Computed values

- K₂PdTe₂ (Cmc2₁): WC (remark: doubtful: it includes the strain energy of another functional's geometry) energy of formation -0.77 eV/atom
- WGe2 (Pnma): PET-OMat-S (machine-learned potential) energy of formation 0.09 eV/atom
- LaPt₂Au₂ (Immm): MS-B86bl energy of formation -0.56 eV/atom
- Y₈C₂Bi₃Sb (Amm2): r2SCAN+SOC (remark: doubtful: it includes the strain energy of another functional's geometry) energy of formation -0.88 eV/atom
- LuGaO₃ (R3̄c): r2SCAN+D3(BJ)-ATM energy of formation -2.92 eV/atom
- Cd5HgS3Se3 (Cm): PET-OMAD-S (machine-learned potential) energy of formation -0.52 eV/atom
- WPt₄Cu₃ (I4/mmm): PBEsol energy of formation -0.19 eV/atom
- Pd4Au3 (Immm): r2SCAN energy of formation -0.09 eV/atom
- Ga₂Al₄P₃Sb₃ (P4̄m2): PBEsol energy of formation -0.24 eV/atom
- In₃Ga₂P₄Sb (R3m): PBEsol+D3 (remark: doubtful: it includes the strain energy of another functional's geometry) energy of formation -0.16 eV/atom
- Heusler TiCo₂Si: PET-OMat-S (machine-learned potential) energy of formation -0.68 eV/atom; vs measured: formation enthalpy -245 kJ/mol, or -0.636 eV per atom (give or take 0.018, at 298 K, by direct synthesis calorimetry)
- Ag₂AlGaSSe₃ (P1): PBEsol energy of formation -0.53 eV/atom
- W₂RuSe₄ (P1̄): vdW-DF2 (remark: doubtful: it includes the strain energy of another functional's geometry) energy of formation -0.28 eV/atom
- Ag₂F₅ (C2/c): HSE06 (remark: doubtful: it includes the strain energy of another functional's geometry) energy of formation -0.86 eV/atom
- NdIrSi₃ (I4mm): BEEF-vdW (remark: doubtful: it includes the strain energy of another functional's geometry) energy of formation -0.77 eV/atom
- RbNa₂Bi (Pmmn): PBEsol energy of formation -0.38 eV/atom
- Zr₈Ga₄B₃C (R3̄m): HSE06 (remark: doubtful: it includes the strain energy of another functional's geometry) energy of formation -0.63 eV/atom
- Hf₂TiSi₂ (C2/m): TM (remark: doubtful: it includes the strain energy of another functional's geometry) energy of formation -0.80 eV/atom
- Mo₂IrPt₅ (Amm2): PBEsol energy of formation -0.24 eV/atom
- alpha-UO₃ (P3̄m1): PBEsol energy of formation -2.99 eV/atom; vs measured: UO3 (orthorhombic): formation enthalpy -1223.8 kJ/mol (298 K)
- NbW₃Mo₈ (Cmmm): PET-OMAD-S (machine-learned potential) energy of formation -0.03 eV/atom
- NiPtSe₄ (P1): r2SCAN+rVV10 energy of formation -0.38 eV/atom
- Mo₈Co₃Ir₅ (Fmm2): SevenNet-0 (machine-learned potential) energy of formation -0.24 eV/atom
- MgZnGaPN₄ (Pc): r2SCAN+D3(BJ)-ATM energy of formation -0.82 eV/atom
- Sr2Sn2SeS3 (Cm): PBEsol energy of formation -1.32 eV/atom
- TiSnSe₂Te₂ (P2/m), 2D sheet, 1 layer: r2SCAN+D3(BJ) energy of formation -0.53 eV/atom
- AuAg₅Zn₆ (Cmmm): PBEsol energy of formation -0.10 eV/atom
- ZrNbAlC (P3̄m1): PBEsol energy of formation -0.64 eV/atom
- MnCo₄Ge₆ (I4̄2m): r2SCAN (remark: doubtful: it includes the strain energy of another functional's geometry) energy of formation -0.10 eV/atom
- AlYO₃ (C2/m): WC (remark: doubtful: it includes the strain energy of another functional's geometry) energy of formation -3.35 eV/atom; vs measured: AlYO3 (perovskite, Pnma): formation enthalpy -1813.4 kJ/mol (298 K)
- Ti₆Ir₇Al₁₆ (Fm3̄m): MS-PBEl (remark: doubtful: it includes the strain energy of another functional's geometry) energy of formation -0.79 eV/atom
- Mg5Y (P4/mmm): HSE06 (remark: doubtful: it includes the strain energy of another functional's geometry) energy of formation -0.05 eV/atom